{"formula": "YCuC2", "sg": "Amm2", "xc": "MACE-MPA-0 (machine-learned potential)", "remark": "without LO-TO splitting", "top optical phonon [cm-1]": 1179}
{"formula": "GaBNAs", "sg": "P-6m2", "case": "at 1.5 GPa", "xc": "r2SCAN+D3(BJ)", "remark": "without LO-TO splitting", "top optical phonon [cm-1]": 949}
{"formula": "Au2ZnGe", "sg": "Fm-3m", "xc": "MACE-MPA-0 (machine-learned potential)", "remark": "without LO-TO splitting", "top optical phonon [cm-1]": 96}
{"formula": "ordered Mg0.25Cd0.75S0.75Se0.25", "sg": "P3m1", "case": "4 GPa", "xc": "PET-MAD-S 1.6 (machine-learned potential)", "remark": "without LO-TO splitting", "top optical phonon [cm-1]": 349}
{"formula": "cupric oxide", "sg": "P42/mmc", "xc": "PET-MAD-S 1.6 (machine-learned potential)", "remark": "without LO-TO splitting", "top optical phonon [cm-1]": 544, "observed": "CuO (monoclinic tenorite, C2/c): highest zone-centre phonon 633.5 cm⁻¹ (powder, in situ Raman)"}
{"formula": "In3AlAs4", "sg": "P3m1", "xc": "DFT-r2SCAN", "remark": "without LO-TO splitting", "top optical phonon [cm-1]": 353}
{"formula": "orthorhombic antimony trisulfide", "case": "ε_[001] = +2%, uniaxial", "xc": "rVV10", "remark": "without LO-TO splitting", "top optical phonon [cm-1]": 315}
{"formula": "CuGaSiSe4", "sg": "I-4", "xc": "DFT-r2SCAN", "remark": "without LO-TO splitting", "top optical phonon [cm-1]": 413}
{"formula": "AgMnO2", "sg": "C2/m", "case": "+2% biaxial strain parallel to (100), zero out-of-plane strain", "xc": "DFT-HSE06", "remark": "not the ground state; without LO-TO splitting", "top optical phonon [cm-1]": 637}
{"formula": "LaLuCN2O2", "sg": "P3m1", "xc": "SevenNet-l3i5 (machine-learned potential)", "remark": "without LO-TO splitting", "top optical phonon [cm-1]": 2173}
{"formula": "ordered In0.25Al0.75P0.5Sb0.25As0.25", "sg": "Amm2", "case": "4.5 GPa", "xc": "DFT-r2SCAN", "remark": "without LO-TO splitting", "top optical phonon [cm-1]": 424}
{"formula": "CaAs2O6", "sg": "C2/m", "xc": "DFT-HSE06", "remark": "without LO-TO splitting", "top optical phonon [cm-1]": 1000}